Simulation summary

Crystal & Space group & System & measured & Theory & Remark & Result \\
\hline
ilmenite-type ZnSnO3 & R-3 & -3% uniaxial strain along [0001] & - & PBEsol+D3 & - & electron band mass 0.18 m_0 \\
SrN6 (strontium nitride) & P2_1/m, no. 11 & - & - & GGA-PBEsol & - & absorption edge at α = 10 μm⁻¹ 4.293 eV; spectral reflectance at 589 nm 13.60 %; n(589 nm) 2.168; extinction coefficient k at 589 nm 0.000; n(193 nm) 0.554; extinction coefficient k at 193 nm 1.746 \\
cubic calcium metasilicate perovskite & Pm-3m, no. 221 & -3% [001] uniaxial strain & unstrained CaSiO3 (P-1): volume 13.26 Å³/atom (diffraction) & WC & - & volume 9.0 Å³/atom \\
Mn3B4 (manganese boride) & Immm, no. 71 & -0.8% equibiaxial strain in (100) & unstrained Mn3B4 (Immm): volume 8.24 Å³/atom (diffraction) & MACE-MPA-0 (machine-learned potential) & - & volume 7.5 Å³/atom \\
Ta2NiPt & Pmm2 & at 2 GPa & - & r2SCAN+SOC & - & volume 15.1 Å³/atom \\
L12 GaFe3 & - & -0.75% [111] uniaxial strain & unstrained GaFe3 (Fm-3m): ordered moment 2.5 μB (for Fe) & r2SCAN+SOC & - & density of states within about 0.2 eV of the Fermi energy 0.379 states/eV per atom; maximum local spin moment 2.505 μ_B; largest absolute orbital contribution to an atom's magnetic moment 0.045 μ_B \\
intermetallic MnMo5 & Cmmm, no. 65 & - & - & PET-OMat-S (machine-learned potential) & not the ground state; without LO-TO splitting & top zone-centre optical mode 252 cm⁻¹ \\
MgPbHg6Se8 (magnesium lead mercury selenide) & Pm, no. 6 & - & - & r2SCAN meta-GGA & - & calculated E_gap 0.32 eV \\
AgCN & R3m & +0.5% biaxial strain in the (11-20) plane & - & DFT-LDA & doubtful: it relaxed to a cell whose proportions differ from the given one's by over 8% & volume 16.0 Å³/atom \\
Zr2PdAu3 & P4mm & - & - & MACE-MPA-0 (machine-learned potential) & - & ΔEf -0.67 eV atom⁻¹ \\
intermetallic TiMo4Co & C2/m, no. 12 & - & - & EAM (force field) & - & lowest zone-center optical phonon frequency (negative if imaginary) 128.0 cm⁻¹ \\
TaW2Al6 & C222 & - & - & PET-MAD-S 1.6 (machine-learned potential) & without LO-TO splitting & top zone-centre optical mode 392 cm⁻¹ \\
Mo2Nb2CN3 & P3m1, no. 156 & under 4.5 GPa pressure & - & r2SCAN meta-GGA & - & unit-cell edge length a 2.907 Å; lattice parameter c 11.46 Å; density ρ 8.545 g/cm3; average nearest-neighbor distance ⟨dNN⟩ 2.172 Å; shortest C nearest-neighbour distance 2.212 Å; longest C–X distance (X = first-shell neighbor) 2.217 Å \\
CrAu6In & P4/mmm & spins alternating (110) planes & - & r2SCAN meta-GGA & - & density ρ 15.71 g/cm3; average nearest-neighbor distance ⟨dNN⟩ 2.899 Å \\
Co5In2Ni & R3m & - & - & GGA-PBEsol & - & unit-cell edge length a 2.737 Å; lattice parameter c 48.48 Å; density ρ 9.234 g/cm3; average nearest-neighbor distance ⟨dNN⟩ 2.486 Å; shortest Co nearest-neighbour distance 2.396 Å; longest Co–X distance (X = first-shell neighbor) 2.737 Å \\
MgGeSbAs & Ama2, no. 40 & C2 atomic arrangement with 58% mixed pairs & - & MACE-MPA-0 (machine-learned potential) & - & compression modulus 43 GPa \\
Mo5Al2C3 (molybdenum aluminum carbide) & R-3m, no. 166 & fixed Cr5Al2C3 cell & - & GGA-PBEsol & - & density of states within about 0.2 eV of the Fermi energy 0.567 states/eV per atom \\
ordered CrGaSe0.5S2.5 & Cm, no. 8 & spins antiparallel between neighbouring (001) planes & - & HSE06 hybrid DFT & - & magnetization M 0.00 Bohr magnetons per atom \\
W6S3O & Amm2, no. 38 & - & - & GFN1-xTB (tight binding) & doubtful: it relaxed to a cell whose proportions differ from the given one's by over 8% & density of states within about 0.2 eV of the Fermi energy 0.582 states/eV per atom \\
Sr2SeI2 & R-3m & - & - & BEEF-vdW & - & electron band mass 0.83 m_0 \\
Cs3Ag2I (cesium silver iodide) & P4/mmm, no. 123 & - & - & DFT-LDA & doubtful: it relaxed to a cell whose proportions differ from the given one's by over 8%; without LO-TO splitting & top zone-centre optical mode 93 cm⁻¹ \\
Ca6IrO (calcium iridium oxide) & P-31m, no. 162 & - & - & HSE06 hybrid DFT & - & compression modulus 23 GPa \\
Bi3InSTe5 & Cm, no. 8 & - & - & r2SCAN+rVV10 & - & density ρ 6.913 g/cm3; average nearest-neighbor distance ⟨dNN⟩ 2.855 Å; unit-cell edge length a 21.12 Å; lattice parameter b 4.361 Å; lattice parameter c 7.374 Å; angle between the a and c axes of the conventional cell 92.79 deg \\
Ag2InGaO4 & P-31m & - & - & HSE06 hybrid DFT & - & median of the optical transition energies 6.734 eV \\
AlGaBAs3 & Cm, no. 8 & - & - & SCAN & - & hole conductivity effective mass (directional harmonic mean) 0.193 m_0 \\
BSe (boron monoselenide) & R-3m, no. 166 & under 3 GPa pressure & - & PBEsol+D3 & - & electron band mass 0.32 m_0 \\
Li5HF4 & R-3m, no. 166 & +1.5% equibiaxial strain in (0001) & - & mBJ & - & electron band mass 0.93 m_0 \\
Cd3STe2 & Imm2 & -3% biaxial strain in the (001) plane & - & GGA-PBEsol & - & electron band mass 0.06 m_0 \\
C28H24N2O4Se4 & P-1, no. 2 & - & - & rVV10 & - & ΔEf -0.15 eV atom⁻¹ \\
intermetallic PtNi2In & I-4m2, no. 119 & - & - & DFT-LDA & - & density of states within about 0.2 eV of the Fermi energy 1.292 states/eV per atom; mean Fermi speed 2.287 10⁵ m/s \\
Cu3SrGe4O12 & Im-3, no. 204 & - & - & HSE06 hybrid DFT & - & maximum local spin moment 0.733 μ_B \\
S (sulfur) & Pnnm, no. 58 & -3% equibiaxial strain in (001) & - & r2SCAN+D3(BJ) & doubtful & hole conductivity effective mass (directional harmonic mean) 1.329 m_0 \\